Calculated properties

Calculations on hexagonal Nb1 O4 W1 (P-6m2) (with +1.5% equibiaxial strain applied parallel to (0001)) with r²SCAN (remark: doubtful) yield a density of states N(E) averaged over approximately EF ± 0.4 eV of 0.323 states/eV per atom.

Calculations on the (110) surface of VPdNi (Imm2) (10.8 Å film) with PBE yield an average distance from each atom to its closest neighbor of 2.502 angstrom, a film thickness measured between the outermost atomic centers of 8.679 angstrom and a minimum nearest-neighbour distance of 2.427 angstrom.

Calculations on the (11-20) face of trigonal Al1 N3 Sc1 Y1 (P3m1) (9.6 Å thick film) with LDA yield an ionisation energy of 3.50 eV.

Calculations on a (11-20) surface slab of Al1 B2 (thickness of about 8 Å, with substitution of the outermost Al by Mn) with PBEsol yield an average distance from each atom to its closest neighbor of 1.894 angstrom, an out-of-plane distance between the outermost atoms of 5.979 angstrom and a substituent–host NN distance in the slab of 2.215 angstrom.

Calculations on Ge-site Al in tetragonal Ge2 N4 Si1 (I-42d) (1/8 substitution) with PBEsol yield a lattice parameter along the a axis of 6.739 angstrom, a c-axis length of 6.611 angstrom, an average distance from the dopant site to its 4 nearest neighbors of 1.866 angstrom and a volumetric strain based on volume per atom of 0.238 %.

With revPBE+D3(BJ), we obtain for monoclinic Al1 As1 Ga2 N2 (Pm) (remark: doubtful: the cells may differ in a second way, such as a distortion that only some of them made, so their differences needn't come from the stated change) a density of states N(E) averaged over approximately EF ± 0.4 eV of 0.099 states/eV per atom.

Calculations on a neutral Ti vacancy in TiSiO4 (Pnc2) (24-atom cell, from the pure elements) with MACE-MPA-0 (machine-learned potential) yield an E_form of 13.52 eV.

Calculations on the (100) face of tetragonal Al1 As2 Ga2 Sb1 (I-4m2) (8.4 Å thick film) with PBE yield a computed lowest direct band-gap energy E_dir of 0.817 eV.

Calculations on a (001) film of SrH2 (about 14 Å thick) with HSE06 yield a computed band gap of 3.84 eV.

With PET-MAD-S 1.6 (machine-learned potential), we obtain for orthorhombic Ga3 In2 P2 Sb3 (Imm2) a volume per atom of 27.3 Å³ per atom.

With PBEsol, we obtain for orthorhombic Mo1 Se4 W1 (Pmmn) a computed band gap of 0.87 eV. As measured, Mo0.5W0.5Se2 (monolayer, P63/mmc) has an optical gap of 1.63 eV (monolayer, 12 K, photoluminescence).

With PBEsol, we obtain for Si-site As (site 2 of 2) in orthorhombic Ni1 P4 Si3 (Fmm2) (+0.75% biaxial strain in the (110) plane, 1/12 doping) a lattice parameter along the a axis of 7.291 angstrom, a b of 7.356 angstrom, a c-axis length of 10.43 angstrom, an average distance from the dopant site to its 4 nearest neighbors of 2.378 angstrom and a volumetric strain based on volume per atom of 0.350 %.